Simulation summary

- Ta2WPtSi4 [Pm]: PET-OMAD-S (machine-learned potential) mean atomic volume 15 Å^3/atom
- cubic AlN [F-43m, No. 216], +1% biaxial strain parallel to (111): GW (G0W0@PBE) calculated band gap E_g 4.6 eV [measured: unstrained AlN (zincblende, F-43m): band gap 5.4 eV (298 K)]
- ScSn3As4 [Pm-3m, No. 221]: DFT (LDA) density of states within about 0.2 eV of the Fermi energy 0.257 states/eV per atom, Voigt–Reuss–Hill shear modulus 44.13 GPa, E_VRH 112.1 GPa, C11 192.8 GPa, C12 25.61 GPa, C44 27.93 GPa
- W3Mo [Pm-3n, No. 223]: DFT (PBE) density of states within about 0.2 eV of the Fermi energy 0.342 states/eV per atom
- BaPd2PAs [P4mm, No. 99], [001], [100] shear strain component = +1.5%: BLYP density of states within about 0.2 eV of the Fermi energy 0.307 states/eV per atom, strain energy 0.305 meV atom⁻¹, shear stress 0.239 GPa
- Ge: DFT (PBEsol) mean atomic volume 23 Å^3/atom [measured: volume 22.64 Å³/atom (298 K, diffraction)]
- Ti4TaC5 [I4/mmm, No. 139]: MS2 (remark: doubtful: it includes the strain energy of another functional's geometry) enthalpy of formation -0.9 eV per atom
- ZrTiO4 [I-4m2, No. 119], uniaxial ε_[110] = +1%, ε_⊥ = 0: DFT (PBEsol) average distance from each atom to its closest neighbor 1.985 Å, minimum distance from O to its nearest neighbors 1.968 Å, largest O–ligand distance in the first coordination shell 2.170 Å
- Ni2SSe [P-6m2, No. 187]: DFT (PBEsol) (remark: without LO-TO splitting) highest Γ-point phonon frequency 242 cm⁻¹
- Hg4SSeTe2 [Pm, No. 6]: Stillinger-Weber (force field) lowest zone-center optical phonon frequency (negative if imaginary) 37.36 cm⁻¹
- Fe2TiO5 [Cmc21], -3% uniaxial strain along [100]: revPBE total magnetic moment per atom 0.0 Bohr magnetons per atom
- VMoN2 [P-3m1, No. 164], -3% biaxial strain parallel to (0001): WC mean atomic volume 9 Å^3/atom
- ZrTa3Si4 [Pmm2, No. 25], external pressure of 4 GPa: DFT (LDA) density of states within about 0.2 eV of the Fermi energy 0.460 states/eV per atom
- SnMoS4 [P-6m2]: PET-OMat-S+D3(BJ) (machine-learned potential) lowest zone-center optical phonon frequency (negative if imaginary) 29.44 cm⁻¹
- Cu2MnGeS4 [Pmn21], +3% shear strain between [001] and [100]: DFT (PBE) total magnetic moment per atom 0.6 Bohr magnetons per atom
- ZrGe2Si3N8 [C2, No. 5]: DFT (PBEsol) mean atomic volume 11 Å^3/atom
- HfZr2SiO8 [I-42m, No. 121]: DFT (PBEsol) crystallographic density D_x 6.793 g/cm^3, average distance from each atom to its closest neighbor 1.887 Å, lattice parameter along the a axis 4.941 Å, cell length c 10.35 Å, mean distance between the silicon site and the 4 closest atoms 1.674 Å
- Sr6CN2Te [P4/mmm, No. 123], external pressure of 6 GPa: DFT (PBEsol) lattice parameter along the a axis 4.835 Å, cell length c 9.788 Å, crystallographic density D_x 5.032 g/cm^3, average distance from each atom to its closest neighbor 2.613 Å, minimum distance from N to its nearest neighbors 2.413 Å, largest N–ligand distance in the first coordination shell 2.481 Å
- HfS2 [P-3m1], on the lattice of HfSe2: hybrid DFT (HSE06) calculated lowest direct bandgap 2.875 eV
- Fe4Ni [Fmmm, No. 69], -1% biaxial strain parallel to (001): PET-OMat-S (machine-learned potential) strain energy 2.129 meV atom⁻¹, half-trace of the in-plane stress tensor (compression negative) -3.037 GPa
- cubic double perovskite Sr2GaTaO6, +3% biaxial strain parallel to (110), zero out-of-plane strain: DFT (PBEsol) strain energy 25.63 meV atom⁻¹, half-trace of the in-plane stress tensor (compression negative) 10.71 GPa
- H2MnO2, atomically thin sheet, -1% equibiaxial in-plane strain: PBE+D2 calculated band gap E_g 0.0 eV
- SnSi7 [Pmm2, No. 25], external pressure of 2 GPa: DFT (PBEsol) lattice parameter along the a axis 3.904 Å, cell length b 7.820 Å, cell length c 5.518 Å, crystallographic density D_x 3.108 g/cm^3, average distance from each atom to its closest neighbor 2.360 Å, mean distance between the tin site and the 4 closest atoms 2.532 Å
- L21 Cu2NiSn: DFT (PBEsol) density of states within about 0.2 eV of the Fermi energy 0.450 states/eV per atom, average band velocity magnitude at E_F 7.187 10⁵ m/s
- Hf3TiSSe7, atomically thin sheet, +2% equibiaxial in-plane strain: DFT (PBE) calculated lowest direct bandgap 0.334 eV
- Hf2ZrTiN4 [Cm, No. 8]: DFT (PBEsol) density of states within about 0.2 eV of the Fermi energy 0.363 states/eV per atom
- KLaHf2O6 [I-42m]: MACE-MPA-0 (machine-learned potential) mean atomic volume 14 Å^3/atom
- Na2Zn2SiSe [P4mm, No. 99], -1.5% biaxial strain parallel to (001): DFT (PBEsol) lattice parameter along the a axis 4.097 Å, cell length c 7.133 Å, crystallographic density D_x 3.935 g/cm^3, average distance from each atom to its closest neighbor 2.659 Å, minimum distance from Se to its nearest neighbors 2.765 Å, largest Se–ligand distance in the first coordination shell 3.004 Å
- LaYGa2O6 [R32], at 10 GPa: HSE06@PBE calculated lowest direct bandgap 5.729 eV
- IrO2 [P42/mnm, No. 136], external pressure of 4 GPa: DFT (PBEsol) lattice parameter along the a axis 4.460 Å, cell length c 3.158 Å, crystallographic density D_x 11.86 g/cm^3, average distance from each atom to its closest neighbor 1.949 Å, minimum distance from Ir to its nearest neighbors 1.949 Å, largest Ir–ligand distance in the first coordination shell 1.986 Å [measured: IrO2 (rutile, P42/mnm) at ambient pressure: a = 4.49, c = 3.14 Å; IrO2 (tetragonal, P42/mnm) at ambient pressure: density 11.7 g/cm³ (298 K)]
- MoFeIr2B2 [Pmn21]: LAK density of states within about 0.4 eV of the Fermi energy 0.413 states/eV per atom, DOS spin polarization near E_F -8.80 %, maximum atom-resolved spin moment 2.986 μB
- CaBaHf2O6 [Amm2]: DFT (r2SCAN) calculated band gap E_g 4.4 eV